compound; space group; system; expt.; method; remark; result
Fe2Ni3Cu; P4/mmm; (101) surface, 12.1 Å film; -; DFT (PBEsol); -; "density of states within about 0.2 eV of the Fermi energy 0.817 states/eV per atom; degree of spin polarisation around E_F -50.55 %; maximum local spin moment 2.867 μ_B"
RuTaPb2O6(11-20) surface; R-3, No. 148; film thickness 11.3 Å; -; PBEsol+DMFT; -; "largest long-lived d-shell local moment in the paramagnetic state 0.887 μ_B; largest instantaneous d-shell magnetic moment 1.389 μ_B"
Sb2Te3(110) surface; Fdd2, No. 43; film thickness 9.5 Å; -; DFT-LDA; -; electron affinity (EA) 4.2 eV
Hg2SeTe; Pmn21; (100) surface, 6.7 Å film; -; HSE12; -; calculated E_g^dir 1.620 eV
Ir5TiSc4; P4/mmm, No. 123; -; -; PET-OMAD-S (machine-learned potential); -; "elastic tensor component C44 88.89 GPa; VRH Poisson's ratio 0.336; longitudinal acoustic velocity (polycrystalline average) 4.552 km s⁻¹; aggregate shear-wave velocity V_S 2.263 km s⁻¹; Debye temperature derived from elastic moduli 300.4 K"
ScPt4Al3; R-3m; (11-20) surface, 8.6 Å film; -; HSE12s; -; calculated E_g 0.0 eV
ThBa2Li2S5(010) surface; C2/m, No. 12; film thickness 8.4 Å; -; SevenNet-l3i5 (machine-learned potential); -; specific surface energy 0.6 J/m²
Pt4Rh3Ru2(001) surface; C2/m, No. 12; film thickness 11.6 Å; -; r2SCAN meta-GGA; -; workfunction 5.4 eV
AgCr4AlS8; F-43m; neutral Al-on-Cr antisite, 28-atom cell; -; r2SCAN+rVV10; not the ground state; "net μ_spin per cell 21 μ_B; maximum local spin moment 2.892 μ_B"
HfZr2MoN4; P3m1; neutral Zr-on-Hf antisite, 32-atom cell, from the pure elements; -; DFT (PBEsol); -; formation enthalpy -0.1 eV
TaSe2; C2/m, No. 12; -; TaSe2 (P63/mmc): band gap 0 eV (a metal, no gap); BEEF-vdW; -; calculated E_g 0.0 eV
Ti2HfC3(110) surface; I4/mmm, No. 139; film thickness 13.3 Å; -; HSE06 hybrid DFT; doubtful: it includes the strain energy of another functional's geometry; specific surface energy 1.7 J/m²
Cr2CuO4; I41/amd, No. 141; Ag_Cu, substitution level 1/4; -; optPBE-vdW; doubtful: it includes the strain energy of another functional's geometry; substitution energy 1.1 eV
RhSbSe4; C2/m, No. 12; two-dimensional (2D) nanosheet, 3-layer stack; -; rVV10; -; ionization potential (IP) 5.5 eV
Zr4ScN4; I4/m, No. 87; -; -; rev-vdW-DF2; -; density of states within about 0.4 eV of the Fermi energy 0.369 states/eV per atom
AgLa2Si3(11-20) surface; P-6m2, No. 187; film thickness 8.4 Å; -; r2SCAN meta-GGA; doubtful; density of states within about 0.2 eV of the Fermi energy 0.613 states/eV per atom
Au; Fm-3m, No. 225; Mo_Au, substitution level 1/27; -; PET-OMat-S (machine-learned potential); -; substitution energy 1.4 eV
Zn4SSe3; Cm; -; -; r2SCAN meta-GGA; -; "unit cell dimension a 13.12 angstrom; b lattice parameter 3.957 angstrom; c-axis lattice parameter 6.854 angstrom"
AlMg2Ca3(110) surface; P4/mmm, No. 123; film thickness 5.4 Å; -; HSE06 hybrid DFT; doubtful: it includes the strain energy of another functional's geometry; specific surface energy 0.6 J/m²
VCo3; -; (0001) film, about 14 Å thick, with Ni for the outermost Co; -; HSE06 hybrid DFT; -; workfunction 5.2 eV
KHSe3(100) surface; P-1, No. 2; film thickness 18.9 Å; -; PBEsol+D3(BJ); -; electron affinity (EA) 3.9 eV
Zr4CS; P2/m, No. 10; -; -; r2SCAN meta-GGA; -; calculated E_g 0.0 eV
CaTi2O4-type Al2MgO4; -; Re_Mg, substitution level 1/6; -; r2SCAN meta-GGA; doubtful; maximum local spin moment 0.621 μ_B
La2CaSe4; P2/m, No. 10; Bi_Ca, substitution level 1/4; -; DFT (PBEsol); -; substitution energy 4.3 eV